Simulation summary

At the r²SCAN level, Cr3Si-type Mo3Os shows a lattice constant a of 4.974 Å. As measured, it has a = 4.973 Å (A15). According to HSE06@PBE, the (11-20) surface plane of rhombohedral CdZnSe2 (R3m, no. 160) (8.3 Å thick) has an electron affinity of 3.83 eV. According to PBEsol, the (10-10) surface plane of hcp hafnium (P63/mmc, no. 194) (8.2 Å thick) has a density of states within about 0.2 eV of the Fermi level of 1.256 states/eV per atom. At the PBEsol level, the (010) surface plane of orthorhombic RuCuBC (Amm2, no. 38) (7.0 Å thick) shows a surface energy of 2.03 J/m². According to PBEsol, the (010) surface plane of monoclinic nickel trialuminide (P21/m, no. 11) (8.6 Å thick) has a surface energy of 1.30 J/m². According to LDA, a sheet of MnBi2Te4 (R-3m) (2 layers) has an ionization potential of 4.68 eV. According to PET-OMat-S (machine-learned potential), a neutral Sn antisite on the Se site in orthorhombic SnSSe (Imma, no. 74) (24-atom cell, chemical potentials of the pure elements) has a defect formation energy of 0.95 eV. At the SevenNet-l3i5 (machine-learned potential) level, Cu substituting for Co (site 1 of 2) in orthorhombic Co3NiSi8 (Pmmm, no. 47) (1 in every 6 substituted) shows a substitution energy of 2.38 eV. According to HSE06@PBE, a sheet of β-MgCl2 (P-3m1) (4 layers) has a calculated smallest direct gap of 7.106 eV. Experiment gives bulk MgCl2 (R-3m) a band gap of 9.2 eV. According to HSE03, the (100) surface plane of orthorhombic magnesium germanium nitride (Pna21, no. 33) (5.5 Å thick) has a calculated band gap of 2.44 eV. When MgGeN2 (Pna21) is measured, the band gap is 4.28 eV (film, optical transmittance). According to PBE, the (100) surface plane of monoclinic InAlO3 (C2/m, no. 12) (6.4 Å thick) has an electron affinity of 4.21 eV. At the PBEsol level, wurtzite zinc(II) selenide (P63mc, no. 186) shows a lattice constant a of 3.974 Å and a lattice constant c of 6.530 Å. In experiments on it, a = 4 Å (wurtzite, metastable phase). At the LDA level, the (11-20) surface of AgRu (P-6m2) (8.1 Å film) (remark: doubtful: it includes the strain energy of another functional's geometry) shows a surface energy of 1.79 J/m². According to PBE, the (11-20) surface plane of rhombohedral PbSnSeTe (R3m, no. 160) (6.7 Å thick) has an electron affinity of 3.99 eV. According to PBE+D3, the (100) surface plane of orthorhombic InGaAlAs3 (Imm2, no. 44) (8.2 Å thick) (remark: doubtful: it includes the strain energy of another functional's geometry) has a surface energy of 0.73 J/m². At the SevenNet-0 (machine-learned potential) level, the (100) surface plane of tetragonal potassium aluminum tetrafluoride (I-4m2, no. 119) (7.3 Å thick) shows a surface energy of 0.19 J/m². According to PBE, the (010) surface plane of monoclinic barium pernitride (C2/c, no. 15) (8.7 Å thick) (remark: doubtful: it includes the strain energy of another functional's geometry) has a surface energy of 0.56 J/m². According to PBE, 1H-CaAlSi has a calculated band gap of 0.00 eV. As measured, it has a band gap of 0 eV (a metal, no gap). At the PW91 level, cubic SnSi3Ge4 (P-43m, no. 215) shows a calculated band gap of 0.18 eV. According to PBEsol, tetragonal SnSi2Ge3 (I-4m2, no. 119) has a calculated smallest direct gap of 0.159 eV. According to RPBE+D3, the (110) surface of zinc-blende CdTe (F-43m) (11.7 Å film) has an ionization potential of 5.19 eV. As measured, the (110) surface of CdTe (F-43m) has an ionisation energy of 5.79 eV (single crystal, (110) face, 1x1 surface). According to r²SCAN, a neutral interstitial B atom in trigonal TiCoGe (P31m, no. 157) (27-atom cell, chemical potentials of the pure elements) (remark: doubtful: it includes the strain energy of another functional's geometry) has a defect formation energy of 1.24 eV. According to PBE, rhombohedral Cd2SnSiO6 (R3, no. 146) (remark: doubtful) has a hole mass (harmonic mean over directions) of 1.465 m_e. According to PBEsol, a neutral Ga monovacancy in rhombohedral perovskite lanthanum gallate (30-atom cell, chemical potentials of the pure elements) has a defect formation energy of 8.87 eV. According to PBEsol, the (11-20) surface plane of hexagonal ScCu2N2I (P-6m2, no. 187) (8.1 Å thick) has a work function of 4.41 eV. According to HSE06, monoclinic Zr4PtPd3Si2Ge2 (Pm, no. 6) has a calculated band gap of 0.00 eV. At the PBE level, orthorhombic copper germanium selenide (remark: doubtful: it includes the strain energy of another functional's geometry) shows an energy of formation of -0.24 eV per atom. When it is measured, the formation enthalpy is -173.9 kJ/mol (298 K, EMF). At the LDA level, a neutral interstitial H atom in trigonal HfTiS2Se2 (P-3m1, no. 164) (supercell size: 24 atoms) (remark: doubtful: the average over energy may be far from the value at the Fermi level itself, and can even change the other way) shows a density of states within about 0.4 eV of the Fermi level of 0.299 states/eV per atom. According to PBEsol, a neutral Nb monovacancy (site 2 of 2) in orthorhombic Nb2WVO8 (Cmm2, no. 35) (24-atom cell, chemical potentials of the pure elements) (remark: not the ground state) has a defect formation energy of 3.73 eV. At the PBE+D3 level, the (001) surface of rock-salt RbCl (Fm-3m) (9.8 Å film) shows an ionization potential of 6.02 eV. According to PBEsol, rhombohedral IrPt (R-3m, no. 166) has a density of states within about 0.4 eV of the Fermi level of 1.296 states/eV per atom. At the PBEsol level, the (11-20) surface plane of rhombohedral LaYSb2 (R-3m, no. 166) (4.5 Å thick) shows a calculated smallest direct gap of 0.888 eV.